Computed values

PBEsol predicts that ordered Cs0.5Rb0.5VN2 (No. 216) (uniaxial strain ∥ [110]: +1%) (remark: without LO-TO splitting) has a highest phonon wavenumber at q = 0 (without LO–TO splitting) of 1050 cm^-1.

HSEsol gives Tl5CuY (No. 123) (remark: without LO-TO splitting) a highest phonon wavenumber at q = 0 (without LO–TO splitting) of 138 cm^-1.

PBEsol gives NbHf3C2N2 (No. 123) (remark: without LO-TO splitting) a highest phonon wavenumber at q = 0 (without LO–TO splitting) of 646 cm^-1.

r²SCAN gives In7P2As5 (No. 160) (remark: without LO-TO splitting) a highest phonon wavenumber at q = 0 (without LO–TO splitting) of 323 cm^-1.

r²SCAN gives ordered Hf0.5Ti0.5O2 (No. 109) (+3.6% [001] uniaxial strain, lateral dimensions fixed) (remark: without LO-TO splitting) a highest phonon wavenumber at q = 0 (without LO–TO splitting) of 781 cm^-1.

HISS predicts that RuAuCaSi2 (No. 119) (remark: without LO-TO splitting) has a highest phonon wavenumber at q = 0 (without LO–TO splitting) of 472 cm^-1.

r²SCAN gives ordered Hg0.5Zn0.5Se0.75Te0.25 (No. 8) ((001) plane strained biaxially by +2.4%) (remark: without LO-TO splitting) a highest phonon wavenumber at q = 0 (without LO–TO splitting) of 200 cm^-1.

PET-OMAD-S (machine-learned potential) predicts that Ga3V2Ti (No. 65) (uniaxial strain ∥ [010]: +1.2%) (remark: without LO-TO splitting) has a highest phonon wavenumber at q = 0 (without LO–TO splitting) of 306 cm^-1.

PBEsol predicts that V2Ba2Se2OF2 (No. 139) (remark: not the ground state; doubtful: it relaxed to a cell whose proportions differ from the given one's by over 8%; without LO-TO splitting) has a highest phonon wavenumber at q = 0 (without LO–TO splitting) of 454 cm^-1.

PBEsol gives HgGeSb2 (R-3m) (remark: without LO-TO splitting) a highest phonon wavenumber at q = 0 (without LO–TO splitting) of 139 cm^-1.

PET-MAD-S 1.6 (machine-learned potential) gives Pb2AuNi (No. 164) ((10-10) plane strained biaxially by -2.4%) (remark: without LO-TO splitting) a highest phonon wavenumber at q = 0 (without LO–TO splitting) of 224 cm^-1.

HSE06+D3(BJ) gives dehydroxylated pyrophyllite (Al2Si4O11) (P-1) (remark: without LO-TO splitting) a highest phonon wavenumber at q = 0 (without LO–TO splitting) of 1152 cm^-1.

PET-MAD-S 1.6 (machine-learned potential) gives Sn4SSeTe2 (R-3m) (remark: without LO-TO splitting) a highest phonon wavenumber at q = 0 (without LO–TO splitting) of 191 cm^-1.

PET-OMat-S+D3(BJ) (machine-learned potential) predicts that PtSeSO8 (No. 8) ((010) plane strained biaxially by -1.6%) (remark: without LO-TO splitting) has a highest phonon wavenumber at q = 0 (without LO–TO splitting) of 1272 cm^-1.

MACE-MPA-0 (machine-learned potential) predicts that Ti6Sn2O (P-3m1) (remark: without LO-TO splitting) has a highest phonon wavenumber at q = 0 (without LO–TO splitting) of 480 cm^-1.

HSE06 predicts that Cu2NiSc3 (No. 65) (remark: without LO-TO splitting) has a highest phonon wavenumber at q = 0 (without LO–TO splitting) of 243 cm^-1.

Measurements on NbTe2 (monoclinic distorted 1T, C2/m) find a highest zone-centre phonon of 254.1 cm⁻¹ (Raman spectroscopy). optB88-vdW predicts that NbTe2 (R3m) (remark: without LO-TO splitting) has a highest phonon wavenumber at q = 0 (without LO–TO splitting) of 224 cm^-1.

MACE-MPA-0 (machine-learned potential) predicts that HgSrBaSb2 (No. 36) (remark: without LO-TO splitting) has a highest phonon wavenumber at q = 0 (without LO–TO splitting) of 137 cm^-1.

r²SCAN gives PdHf (No. 129) (remark: without LO-TO splitting) a highest phonon wavenumber at q = 0 (without LO–TO splitting) of 156 cm^-1.

r²SCAN+D3(BJ) gives ordered YOI0.75Br0.25 (No. 8) (remark: without LO-TO splitting) a highest phonon wavenumber at q = 0 (without LO–TO splitting) of 527 cm^-1.

r²SCAN gives Ga3InNAs3 (No. 6) (remark: without LO-TO splitting) a highest phonon wavenumber at q = 0 (without LO–TO splitting) of 549 cm^-1.

r²SCAN gives AuGaTe2 (I-42d) (remark: without LO-TO splitting) a highest phonon wavenumber at q = 0 (without LO–TO splitting) of 199 cm^-1.

r²SCAN gives PbGe2Si5 (No. 121) (remark: without LO-TO splitting) a highest phonon wavenumber at q = 0 (without LO–TO splitting) of 485 cm^-1.

MACE-MPA-0 (machine-learned potential) predicts that HfGaAl (P4/nmm) (remark: without LO-TO splitting) has a highest phonon wavenumber at q = 0 (without LO–TO splitting) of 290 cm^-1.